Task: estimate the DFT-LDA result for a neutral sodium monovacancy (V_Na) in NaAgF4 [I4/mcm] (24-atom simulation cell) (remark: doubtful: the moment doesn't fit the electron count, so bands are partly filled on this k-mesh).
Answer: calculated largest gap near EF 1.129 eV and calculated energy gap between occupied and unoccupied states 0.000 eV

Q: What does r2SCAN meta-GGA give for a neutral Cd-on-Al antisite in Cd4Al6O12S [I-43m] (46-atom cell)?
A: The calculated largest gap near EF is 2.558 eV and the calculated energy gap between occupied and unoccupied states is 0.305 eV.

Task: estimate the HSE06 hybrid DFT result for neutral antisite aluminum on the indium sublattice (Al_In) (site 1 of 3) in ordered In0.375Ga0.375Al0.25As [R3m] (64-atom simulation cell).
Answer: calculated largest gap near EF 0.775 eV and calculated energy gap between occupied and unoccupied states 0.775 eV

Q: What does GGA-PBEsol give for a neutral Sn vacancy (site 1 of 2) in Sn4PtS10 [P-3m1] (45-atom cell)?
A: The calculated largest gap near EF is 0.251 eV and the calculated energy gap between occupied and unoccupied states is 0.000 eV.

Task: estimate the DD-r²SCANH result for a substitutional nitrogen impurity at the sulfur site (N_S) in MnS [Cmc21] (substituted fraction x = 1/16).
Answer: calculated largest gap near EF 0.682 eV, calculated energy gap between occupied and unoccupied states 0.474 eV, cell spin magnetic moment 1 Bohr magnetons and maximum site-projected spin moment 4.004 Bohr magnetons

Task: estimate the HSE06 hybrid DFT result for neutral antisite cadmium on the sodium sublattice (Cd_Na) (site 2 of 2) in Na2CdSnCl6 [R3] (30-atom simulation cell).
Answer: calculated largest gap near EF 2.030 eV, calculated energy gap between occupied and unoccupied states 1.130 eV, cell spin magnetic moment 1 Bohr magnetons and maximum site-projected spin moment 0.367 Bohr magnetons

Task: estimate the DD-RSH-CAM result for a substitutional magnesium impurity at the sodium site (Mg_Na) (site 3 of 3) in Na3InCl6 [R3] (substituted fraction x = 1/9).
Answer: calculated largest gap near EF 3.185 eV, calculated energy gap between occupied and unoccupied states 2.817 eV, cell spin magnetic moment 1 Bohr magnetons and maximum site-projected spin moment 0.504 Bohr magnetons

Task: estimate the HSE06 hybrid DFT result for a neutral Cs-on-Rb antisite in CsRbHgSn [Amm2] (32-atom cell).
Answer: calculated largest gap near EF 0.694 eV and calculated energy gap between occupied and unoccupied states 0.694 eV

Q: What does r2SCAN meta-GGA give for a substitutional nitrogen impurity at the oxygen site (N_O) (site 2 of 3) in KLaTi2O6 [P4/mmm] (x_N = 16.7%)?
A: The calculated largest gap near EF is 0.925 eV and the calculated energy gap between occupied and unoccupied states is 0.000 eV.

Task: estimate the HSE06 hybrid DFT result for a substitutional silicon impurity at the aluminum site (Si_Al) in In3Ga2Al2As7 [I-4m2] (substituted fraction x = 1/4).
Answer: calculated largest gap near EF 0.742 eV and calculated energy gap between occupied and unoccupied states 0.000 eV

Task: estimate the GW (G0W0 from HSE06) result for a neutral Cl-on-Li antisite in LiCl2 [P-1] (24-atom cell).
Answer: calculated largest gap near EF 4.981 eV and calculated energy gap between occupied and unoccupied states 4.981 eV

Experimentally, ZnO2 (Pa-3) has a band gap of 4.6 eV (nanostructure, optical absorption).
Task: estimate the M05 result for a substitutional aluminum impurity at the zinc site (Al_Zn) in ZnO2 [Pa-3] (substituted fraction x = 1/16).
Answer: calculated largest gap near EF 3.759 eV, calculated energy gap between occupied and unoccupied states 0.000 eV, cell spin magnetic moment 1 Bohr magnetons and maximum site-projected spin moment 0.060 Bohr magnetons